| compound | symmetry | functional | volume [Å³ per atom] | measured |
|---|---|---|---|---|
| Nb₃Rh₂In₂ | No. 139 | r2SCAN+rVV10 | 18 | - |
| Ta₇Mo₂Hg | No. 129 | r2SCAN+rVV10 | 18 | - |
| BaTiF₆ | No. 166 | r2SCAN meta-GGA | 14 | - |
| NpP | No. 225 | r2SCAN meta-GGA | 24 | - |
| α-quartz GeO2 | P3121 | r2SCAN+rVV10 | 13 | volume = 13.53 Å³/atom (diffraction) |
| orthorhombic perovskite BaTiO₃ | - | r2SCAN+rVV10 | 13 | volume = 12.85 Å³/atom (diffraction) |
| rutile TiO₂ | No. 136 | r2SCAN+rVV10 | 10 | volume = 10.39 Å³/atom (diffraction) |
| LaCd₃P₃ | No. 62 | r2SCAN meta-GGA | 23 | - |
| TiPt₃ | No. 139 | r2SCAN meta-GGA | 15 | TiPt3 (P-3m1): volume = 14.61 Å³/atom (diffraction) |
| SrRh₂B₂ | No. 70 | r2SCAN meta-GGA | 15 | volume = 15.02 Å³/atom (diffraction) |
| B2 ZrRu | Pm-3m | DFT (PBE) | 17 | volume = 17.16 Å³/atom (diffraction) |
| CsBeBN₂ | No. 1 | r2SCAN+rVV10 | 14 | - |